Computed values

- Sr2PdPtH8 (C2/m): PET-MAD-S 1.6 (machine-learned potential) VRH shear modulus G 16.49 GPa, isotropic Young's modulus in the Voigt–Reuss–Hill (VRH) scheme 43.52 GPa, polycrystalline Poisson's ratio ν (Hill average) 0.320, longitudinal wave speed cL in a polycrystal 3.371 km s⁻¹, vt (polycrystal) 1.735 km s⁻¹, elastic-constant Debye temperature TD 250.9 K
- Cs2CdO2 (cesium cadmium oxide) (I4/mmm, tetragonal): PBEsol VRH shear modulus G 9.04 GPa, isotropic Young's modulus in the Voigt–Reuss–Hill (VRH) scheme 24.16 GPa, elastic stiffness constant C11 29.44 GPa, elastic stiffness constant C12 15.53 GPa, elastic stiffness constant C13 23.44 GPa
- CdZn2S2Te (Imm2): PET-MAD-S 1.6 (machine-learned potential) VRH shear modulus G 23.99 GPa, isotropic Young's modulus in the Voigt–Reuss–Hill (VRH) scheme 63.34 GPa, polycrystalline Poisson's ratio ν (Hill average) 0.320, longitudinal wave speed cL in a polycrystal 4.272 km s⁻¹, vt (polycrystal) 2.196 km s⁻¹, elastic-constant Debye temperature TD 253.1 K
- BaCaSi4 (P-3m1): PET-OMat-S (machine-learned potential) VRH shear modulus G 33.63 GPa, isotropic Young's modulus in the Voigt–Reuss–Hill (VRH) scheme 83.24 GPa, elastic stiffness constant C11 111.9 GPa, elastic stiffness constant C12 43.32 GPa, elastic stiffness constant C13 29.50 GPa, elastic stiffness constant C33 67.31 GPa
- Rb2Zn2PAs (P-6m2, hexagonal): PET-OMat-S (machine-learned potential) VRH shear modulus G 20.78 GPa, isotropic Young's modulus in the Voigt–Reuss–Hill (VRH) scheme 51.50 GPa, elastic stiffness constant C11 88.82 GPa, elastic stiffness constant C12 26.83 GPa, elastic stiffness constant C13 10.71 GPa, elastic stiffness constant C33 44.48 GPa
- CdAl2GeN4 (I-42m, tetragonal): PET-OMat-S (machine-learned potential) VRH shear modulus G 89.70 GPa, isotropic Young's modulus in the Voigt–Reuss–Hill (VRH) scheme 228.0 GPa, elastic stiffness constant C11 253.0 GPa, elastic stiffness constant C12 125.8 GPa, elastic stiffness constant C13 132.2 GPa, elastic stiffness constant C33 210.7 GPa
- ZrTi3B2S2 (P3m1, trigonal): SevenNet-0 (machine-learned potential) VRH shear modulus G 69.29 GPa, isotropic Young's modulus in the Voigt–Reuss–Hill (VRH) scheme 182.1 GPa, elastic stiffness constant C11 230.3 GPa, elastic stiffness constant C12 132.3 GPa, elastic stiffness constant C13 121.8 GPa, elastic stiffness constant C33 257.6 GPa
- wurtzite gallium(III) antimonide (P63mc, hexagonal): PET-OMAD-S (machine-learned potential) VRH shear modulus G 26.40 GPa, isotropic Young's modulus in the Voigt–Reuss–Hill (VRH) scheme 66.86 GPa, energy relative to zinc blende 3.90 meV atom⁻¹, polycrystalline Poisson's ratio ν (Hill average) 0.266, calculated Vickers hardness (empirical relation) 3.986 GPa, longitudinal wave speed cL in a polycrystal 3.854 km s⁻¹; vs observed: GaSb (F-43m): shear modulus = 34.2 GPa (isotropic average of measured elastic constants), microindentation hardness = 4.48 GPa, longitudinal speed of sound = 4.3 km/s; GaSb (sphalerite, F-43m): Poisson's ratio = 0.3; GaSb (zincblende, F-43m): Young's modulus = 88 GPa (isotropic polycrystal average)
- MgTl2SeSTe2 (P1, triclinic): MACE-MPA-0 (machine-learned potential) VRH shear modulus G 9.66 GPa, isotropic Young's modulus in the Voigt–Reuss–Hill (VRH) scheme 25.13 GPa, polycrystalline Poisson's ratio ν (Hill average) 0.301, longitudinal wave speed cL in a polycrystal 2.452 km s⁻¹, vt (polycrystal) 1.310 km s⁻¹, elastic-constant Debye temperature TD 134.9 K
- LaTaTe4 (lanthanum tantalum telluride) (Cmc21, orthorhombic): MACE-MPA-0 (machine-learned potential) VRH shear modulus G 15.41 GPa, isotropic Young's modulus in the Voigt–Reuss–Hill (VRH) scheme 40.75 GPa, polycrystalline Poisson's ratio ν (Hill average) 0.323, longitudinal wave speed cL in a polycrystal 2.877 km s⁻¹, vt (polycrystal) 1.472 km s⁻¹, elastic-constant Debye temperature TD 154.2 K
- YSc2In2N5 (yttrium scandium indium nitride) (I4/mmm, tetragonal): SevenNet-0 (machine-learned potential) VRH shear modulus G 90.12 GPa, isotropic Young's modulus in the Voigt–Reuss–Hill (VRH) scheme 231.3 GPa, elastic stiffness constant C11 302.9 GPa, elastic stiffness constant C12 103.9 GPa, elastic stiffness constant C13 123.0 GPa, elastic stiffness constant C33 293.2 GPa
- ScIn3O4Cl2Br2 (Fmm2): MACE-MPA-0+D3(BJ) (machine-learned potential) VRH shear modulus G 15.17 GPa, isotropic Young's modulus in the Voigt–Reuss–Hill (VRH) scheme 35.78 GPa, highest Gamma-point phonon wavenumber of the calculated cell 589.3 cm-1, alloy formation enthalpy from the Pmm2 parent compounds Sc2O2ClBr and In2O2ClBr 24.16 meV atom⁻¹, polycrystalline Poisson's ratio ν (Hill average) 0.179